Calculated properties

When the (110) surface plane of cubic BaF6Si in Fm-3m (slab thickness = 15.1 Å) is calculated with r2SCAN+D4, the electron affinity is 1.68 eV.

We ran GGA-PBEsol on the (11-20) surface plane of trigonal AlGa3PSb3 in P3m1 (slab thickness = 10.5 Å) and found that its electron affinity is 4.00 eV.

We ran BEEF-vdW on the (11-20) surface of RaCd2P2 in P-3m1 (8.8 Å film) and found that its electron affinity is 3.41 eV.

We ran r²SCAN on the (110) surface plane of orthorhombic Bi3Br2NaO4 in Amm2 (slab thickness = 5.9 Å) and found that its electron affinity is 2.53 eV.

When the (001) surface plane of orthorhombic I3Tl in Pnma (slab thickness = 4.8 Å) is calculated with HSE, the electron affinity is 3.86 eV.

We ran MS0 on the (100) surface plane of tetragonal AlO6TaZr in P4_2nm (slab thickness = 7.0 Å) and found that its electron affinity is 4.30 eV.

We ran r²SCAN on the (10-10) surface of wurtzite CdTe in P63mc (4.0 Å film) and found that its electron affinity is 3.42 eV. As measured, CdTe (F-43m) has an electron affinity of 4.28 eV.

When the (010) surface plane of R-Nb2O5 in C2/m (slab thickness = 3.8 Å) is calculated with HSE, the electron affinity is 3.46 eV. Experiment gives Nb2O5 (phase not stated) an electron affinity of 4.25 eV.

We ran HSE on the (001) surface plane of monoclinic AuBaBiSe3 in P2_1/m (slab thickness = 9.1 Å) and found that its electron affinity is 3.58 eV.

We ran HSE on the (110) surface plane of cubic CoH6Rb3 in Fm-3m (slab thickness = 11.9 Å) and found that its electron affinity is 1.29 eV.

We ran MS0 on the (100) surface plane of tetragonal AgBa2O6Sb in I4/m (slab thickness = 5.6 Å) and found that its electron affinity is 4.77 eV.

We ran r2SCAN+D3(BJ) on the (100) surface of Na2LiPSe4 in I-4 (10.7 Å film) and found that its electron affinity is 3.75 eV.

We ran BLYP on the (100) surface plane of high-temperature La2O6W (slab thickness = 11.0 Å) and found that its electron affinity is 3.78 eV.

We ran LDA on the (010) surface plane of orthorhombic CaO3Zr in Cmcm (slab thickness = 20.7 Å) and found that its electron affinity is 1.54 eV.

When the (100) surface of CaAl2Te4 in P4/nbm (8.0 Å film) is calculated with HSE03, the electron affinity is 3.58 eV.

When the (100) surface plane of orthorhombic BeCdSe2 in Pna2_1 (slab thickness = 13.5 Å) is calculated with r²SCAN, the electron affinity is 3.68 eV.

When the (10-10) surface plane of trigonal NO2Tl in P3_121 (slab thickness = 15.9 Å) is calculated with HSE12s (remark: doubtful: the cells may differ in a second way, such as a distortion that only some of them made, so their differences needn't come from the stated change), the electron affinity is 2.74 eV.

We ran HSE on the (100) surface of Cs2RhF4Cl2 in I4/mmm (6.9 Å film) and found that its electron affinity is 5.30 eV.

When the (11-20) surface plane of rhombohedral Cl4HNa5 in R-3m (slab thickness = 5.8 Å) is calculated with r²SCAN, the electron affinity is 1.28 eV.

We ran GGA-PBEsol on the (100) surface plane of tetragonal BaMgO2 in P4/nmm (slab thickness = 9.8 Å) and found that its electron affinity is 1.35 eV.

When the (11-20) surface plane of trigonal C4HfSiZr2 in P3m1 (slab thickness = 3.4 Å) is calculated with r²SCAN, the electron affinity is 2.60 eV.

We ran GGA-PBEsol on the (010) surface plane of monoclinic Ga2SeTe2 in Cc (slab thickness = 14.0 Å) and found that its electron affinity is 4.32 eV.

We ran HISS on the (010) surface plane of orthorhombic BeHgS2 in Pmn2_1 (slab thickness = 7.6 Å) and found that its electron affinity is 3.50 eV.

We ran HSE on the (010) surface of PbGe2F6 in C2/m (6.9 Å film) (remark: doubtful: the cells may differ in a second way, such as a distortion that only some of them made, so their differences needn't come from the stated change) and found that its electron affinity is 1.96 eV.